When K2NaGeOF5 (space group I4mm, tetragonal) is calculated with r²SCAN, the mean atomic volume is 13.8 A^3/atom. We ran r²SCAN on Co3Al2 (space group P4/mmm, tetragonal) (remark: doubtful) and found that its degree of spin polarisation around EF is -37.25 %. When SrCaIrPtSn4 (space group Amm2, orthorhombic) ((001) in-plane biaxial strain of -1%) is calculated with HSE06, the density of electronic states g(E) within roughly 0.2 eV on either side of the Fermi level is 0.297 states/eV per atom, the strain-induced change in total energy is 2.889 meV atom⁻¹ and the average in-plane stress (tensile positive) is -2.045 GPa. When Mg2ScWO6 (space group R3) is calculated with GGA-PBEsol, the calculated bandgap energy is 0.00 eV. When Sr2AgAuBi2 (space group P-4m2) (-2% uniaxial strain along [100]) is calculated with LDA, the density of electronic states g(E) within roughly 0.2 eV on either side of the Fermi level is 0.106 states/eV per atom. We ran TASK on MnFe2PtNi2 (space group Pmmm, orthorhombic) and found that its net spin moment is 1.96 μ_B/atom. We ran PET-OMat-S (machine-learned potential) on Ni7Pd2 (space group P-62m) and found that its heat of formation is 0.12 eV per atom. We ran PET-OMat-S+D3(BJ) (machine-learned potential) on Rb2SeCl4Br2 (space group I4/mmm, tetragonal) (remark: without LO-TO splitting) and found that its highest-frequency Γ mode without LO–TO splitting is 263 1/cm. When ScZn2Ga (space group Cmcm, orthorhombic) is calculated with PET-OMat-S (machine-learned potential), the heat of formation is -0.39 eV per atom. When Ti2InN (space group R3m, rhombohedral) ((11-20) in-plane biaxial strain of -4.5%) is calculated with r²SCAN, the density of electronic states g(E) within roughly 0.2 eV on either side of the Fermi level is 0.489 states/eV per atom, the Fermi velocity averaged over the Fermi surface is 3.111 10⁵ m/s, the strain-induced change in total energy is 63.16 meV atom⁻¹ and the average in-plane stress (tensile positive) is -16.22 GPa. In the lab, C5H10N2O5 (C2/c) shows a = 18.725, b = 6.512, c = 6.421 Å (150 K, X-ray diffraction, on the paper's own axes). When C5H10N2O5 (space group C2/c, monoclinic) (at p = 0.5 GPa) is calculated with rVV10, the lattice parameter a is 18.83 Å, the cell length b is 6.414 Å, the c-axis lattice parameter is 6.126 Å, the ρ_calc is 1.599 g/cc, the average nearest-neighbour interatomic distance is 1.109 Å and the shortest N–X distance (X in the first shell) is 1.021 Å. We ran GGA-PBEsol on Pd7Sn (space group Fm-3m) and found that its heat of formation is -0.28 eV per atom.